formula & symmetry & method & remark & formation energy per atom [eV per atom] & experiment \\
\hline
Cu3GeO4 & Cm, No. 8 & MACE-MPA-0 (machine-learned potential) & doubtful: it includes the strain energy of another functional's geometry & -0.68 & - \\
Ca3MgCrO6 & C2/c & PBE+U & - & -2.95 & - \\
GeSi5C6 & P3m1, No. 156 & PET-OMat-S (machine-learned potential) & - & -0.15 & - \\
InBPAs & P3m1, No. 156 & PBE & doubtful: it includes the strain energy of another functional's geometry & 0.16 & - \\
MnHfB & P-62m, No. 189 & r2SCAN & doubtful: it includes the strain energy of another functional's geometry & -0.51 & - \\
HfIn2CdO6 & P-6m2, No. 187 & r2SCAN+D3(BJ) & - & -2.03 & - \\
NiCo2Cu & I4/mmm, No. 139 & SevenNet-l3i5 (machine-learned potential) & - & 0.05 & - \\
PtZrS2Se2 & P-3m1, No. 164 & rev-vdW-DF2 & - & -1.03 & - \\
PtIrCoRuSi8 & Pmm2, No. 25 & r2SCAN & doubtful: it includes the strain energy of another functional's geometry & -0.43 & - \\
Ni2CoB3 & Cmcm, No. 63 & LDA & doubtful: it includes the strain energy of another functional's geometry & -0.35 & - \\
PdIrMn6 & P-6m2, No. 187 & r2SCAN & doubtful: it includes the strain energy of another functional's geometry & 0.29 & - \\
Na2PO8I & P3, No. 143 & WC & - & -0.86 & - \\
KScNb2O6 & P4/mmm & SevenNet-l3i5 (machine-learned potential) & - & -2.38 & - \\
AlAuZnO4 & R3m, No. 160 & SevenNet-l3i5 (machine-learned potential) & - & -1.33 & - \\
GaMn6Nd12 & Im-3, No. 204 & PBE & - & 0.14 & - \\
NiMgO2 & R-3m, No. 166 & PBEsol & - & -1.67 & - \\
VNbTi2Si4 & Pmmm, No. 47 & PBE & - & -0.42 & - \\
HfTi2C3 & I4/mmm, No. 139 & MACE-MPA-0 (machine-learned potential) & - & -0.88 & - \\
Pb8C7Ge & P3m1, No. 156 & rev-vdW-DF2 & - & 1.36 & - \\
Ti2WHfSi4 & Pm, No. 6 & PET-MAD-S 1.6 (machine-learned potential) & - & -0.61 & - \\
AlGaO3 & Pm-3m, No. 221 & PBEsol & - & -1.59 & - \\
Zn2Pb3SeTe4 & C2/m, No. 12 & PBE & doubtful: it includes the strain energy of another functional's geometry & -0.33 & - \\
Pb2CuO3 & Immm & LAK & doubtful: it includes the strain energy of another functional's geometry & -1.10 & - \\
1T-FeCl2 & - & PW91 & doubtful: it includes the strain energy of another functional's geometry & -0.87 & FeCl2 (R-3m): formation enthalpy -341.8 kJ/mol (298 K, review of thermochemical data) \\